First-principles data

DFT (PBEsol) predicts that TiNbAlC in P-3m1 (+1.5% biaxial strain in the (0001) plane) has a (0001) out-of-plane strain of -0.900 %. PET-OMat-S (machine-learned potential) gives ordered Ge$_{0.875}$Si$_{0.125}$ in Cmm2 (biaxially strained by +2% in the (001) plane) a volume of 24.2 A^3/atom. PBE+D3(BJ) predicts that OSc$_2$SeTe in R3m has an E$_f$ of -2.00 eV atom⁻¹. DFT-LDA predicts that Al$_2$HfO$_6$Pb in R32 has a m$_h$* (harmonic average over directions) of 1.153 m0. DFT (PBEsol) predicts that t-HfO$_2$ (+3% [001] uniaxial strain, lateral dimensions fixed) has a longitudinal stress in uniaxial tension (+) or compression (−) of 8.560 GPa. DFT (PBE) gives κ-Al$_2$O$_3$ (biaxially strained by -1.2% in the (010) plane) (remark: doubtful) a m$_h$* (harmonic average over directions) of 2.574 m0. r2SCAN meta-GGA predicts that Ba$_2$IrO$_6$Ta in P4/mmm (biaxially strained by +1.5% in the (001) plane) has a (001) out-of-plane strain of -0.623 %. PET-OMat-S (machine-learned potential) gives BaO$_6$SrZr$_2$ in P4/mmm a volume of 14.9 A^3/atom. DFT (PBE) predicts that Ge3SiO8 in Imm2 has a volume of 9.3 A^3/atom. HSE06@PBE gives orthorhombic tridymite (O$_2$Si) in C222$_1$ (biaxially strained by +3% in the (100) plane) a theoretical smallest direct gap of 7.133 eV. In experiments on unstrained O2Si (P42/mnm), the optical gap is 8.75 eV (single crystal, 290 K, optical absorption threshold). DFT (PBEsol) predicts that CaO$_6$PbZr$_2$ in I$\bar{4}$2m has an E$_f$ of -2.92 eV atom⁻¹. DFT (PBEsol) predicts that AlInN$_3$Y in P3m1 has an E$_f$ of -0.84 eV atom⁻¹. DFT (PBEsol) gives O$_6$Pb$_2$SnTi in P4mm an electron effective mass of 0.77 m0. SevenNet-l3i5 (machine-learned potential) gives N$_3$Nb$_2$V in C2/m a volume of 10.3 A^3/atom. HSE06@PBE predicts that ordered KCl$_{0.25}$Br$_{0.75}$ in Cmmm has a theoretical smallest direct gap of 5.127 eV. SevenNet-0+D3(BJ) (machine-learned potential) predicts that CdGa$_4$MgO$_8$ in F$\bar{4}$3m (biaxially strained by -2% in the (001) plane) has a strain-induced change in total energy of 4.253 meV per atom and a direction-averaged in-plane stress σ$_{ip}$ (positive for tension) of -3.073 GPa.